First-principles data

Co₂VGa (space group P4/mmm)
functional: DFT-r2SCAN
volume: 11.9 Å³ per atom
experiment: Co2VGa (Fm-3m): volume = 12.08 Å³/atom (diffraction)

Ca₂Pt₆B (space group Fm3̄m)
functional: DFT-r2SCAN
L*: 81
CIELAB red-green coordinate a*: 4
b* value: 3
C* value in CIELAB color space: 5

HgAl₂O₄ (space group I4̄)
functional: DFT-r2SCAN
effective hole mass parallel to the ab plane: 2.7 m0
hole effective mass along the c axis: 9.4 m0

Ta₃Zn₄ (space group I4/mmm)
functional: DFT-r2SCAN
volume-normalised absorption cross-section of a small spherical particle in water over 400–700 nm: 13 μm²/μm³
volume-normalised absorption cross-section of a small spherical particle in water over 700–1350 nm: 6.0 μm²/μm³

LaBiO₂S (space group P3m1)
functional: DFT-r2SCAN
conduction-band density-of-states effective mass: 2.0 m0
effective density of states in the conduction band at 300 K: 7.2e+19 cm^-3
energy difference between the first and second conduction bands: 1.24 eV
hole effective mass m_h*: 1.2 m0
density of states effective mass of holes: 2.7 m0
VB effective density of states at 300 K: 1.1e+20 cm^-3

Rb₂Au₃ (space group Immm)
functional: DFT-r2SCAN
remark: metallic, and in good metals electrons carry most of the heat
electronic thermal conductivity κ_e at 300 K estimated using the Wiedemann-Franz law: 40 W/m·K
bulk/shear modulus ratio: 2.32
compressional wave velocity: 2.58 km/s
speed of sound (transverse waves): 1.35 km/s
v_m: 1.51 km/s
θ_Debye: 146 K
theoretical minimum κ_L: 0.31 W/m·K

Cu₅Au₆Ga (space group Immm)
functional: DFT-r2SCAN
ρλ product along the least favorable axis: 9.20 ×10⁻¹⁶ Ω m²

Ag3RuBr8 (space group C222)
functional: r2SCAN+rVV10
largest sphere-integrated spin magnetisation: 1.11 μ_B